Computed values

According to anisotropic Eliashberg theory in PBEsol, cubic Nb3Te (Pm-3n) has a T_c obtained by solving the anisotropic Eliashberg equations of 2.9 K. In experiments on it, the superconducting temperature is 2.5 K (A15).
According to anisotropic Eliashberg theory in PBEsol, hexagonal HfBeB (P-6m2) has a T_c obtained by solving the anisotropic Eliashberg equations of 0.3 K.
According to anisotropic Eliashberg theory in PBEsol, Y2Pt2Tl (P4/mbm) has a T_c obtained by solving the anisotropic Eliashberg equations of 1.1 K.
According to anisotropic Eliashberg theory in PBEsol, rhombohedral Nb4BAs3 (R3m) has a T_c obtained by solving the anisotropic Eliashberg equations of 0.0 K.
According to anisotropic Eliashberg theory in PBEsol, Pd2AgAuH2 (Cmmm) has a T_c obtained by solving the anisotropic Eliashberg equations of 5.5 K.
According to anisotropic Eliashberg theory in PBEsol, tetragonal CaLaSb (I4/mmm) has a T_c obtained by solving the anisotropic Eliashberg equations of 0.0 K.
At the anisotropic Eliashberg theory in PBEsol level, monoclinic CsPtPb (P21/m) shows a T_c obtained by solving the anisotropic Eliashberg equations of 0.4 K.
According to anisotropic Eliashberg theory in PBEsol, A15 Mo3Ge (Pm-3n) has a T_c obtained by solving the anisotropic Eliashberg equations of 1.1 K. Experiment gives it a superconducting temperature of 1.43 K.
At the anisotropic Eliashberg theory in PBEsol level, tetragonal niobium(II) sulfide (I41md) shows a T_c obtained by solving the anisotropic Eliashberg equations of 6.3 K.
At the anisotropic Eliashberg theory in PBEsol level, tetragonal Be4Al3B4 (I4/mmm) shows a T_c obtained by solving the anisotropic Eliashberg equations of 1.2 K.
According to anisotropic Eliashberg theory in PBEsol, cubic Li2PtAl (F-43m) has a T_c obtained by solving the anisotropic Eliashberg equations of 0.1 K.
According to anisotropic Eliashberg theory in PBEsol, SrPt5 (P6/mmm) has a T_c obtained by solving the anisotropic Eliashberg equations of 0.0 K.
At the anisotropic Eliashberg theory in PBEsol level, rhombohedral Sc2Ti3CN4 (R-3m) shows a T_c obtained by solving the anisotropic Eliashberg equations of 0.4 K.
According to anisotropic Eliashberg theory in PBEsol, hexagonal lanthanum monochloride (P63/mmc) has a T_c obtained by solving the anisotropic Eliashberg equations of 0.0 K.
According to anisotropic Eliashberg theory in PBEsol, tetragonal MgHfSb (I4/mmm) has a T_c obtained by solving the anisotropic Eliashberg equations of 0.0 K.
At the anisotropic Eliashberg theory in PBEsol level, CaBN (Cmcm) shows a T_c obtained by solving the anisotropic Eliashberg equations of 0.6 K.
According to anisotropic Eliashberg theory in PBEsol, tetragonal Zr2Rh (I4/mcm) has a T_c obtained by solving the anisotropic Eliashberg equations of 14.9 K. Experiment gives it a superconducting temperature of 11.3 K (C16, Al2Cu type).
According to anisotropic Eliashberg theory in PBEsol, trigonal ScBe2P2 (P-3m1) has a T_c obtained by solving the anisotropic Eliashberg equations of 0.0 K.
At the anisotropic Eliashberg theory in PBEsol level, cubic Li2CuAl (F-43m) shows a T_c obtained by solving the anisotropic Eliashberg equations of 0.1 K.
According to anisotropic Eliashberg theory in PBEsol, cubic NaInPb6 (Fm-3m) has a T_c obtained by solving the anisotropic Eliashberg equations of 3.1 K.
At the anisotropic Eliashberg theory in PBEsol level, hexagonal Ba2Al2GeSi (P-6m2) shows a T_c obtained by solving the anisotropic Eliashberg equations of 4.2 K.
At the anisotropic Eliashberg theory in PBEsol level, orthorhombic KGa2 (Imma) shows a T_c obtained by solving the anisotropic Eliashberg equations of 7.3 K.
According to anisotropic Eliashberg theory in PBEsol, hexagonal SrPt3In2 (P6mm) has a T_c obtained by solving the anisotropic Eliashberg equations of 0.0 K.
According to anisotropic Eliashberg theory in PBEsol, hexagonal SrCu (P63/mmc) has a T_c obtained by solving the anisotropic Eliashberg equations of 0.0 K.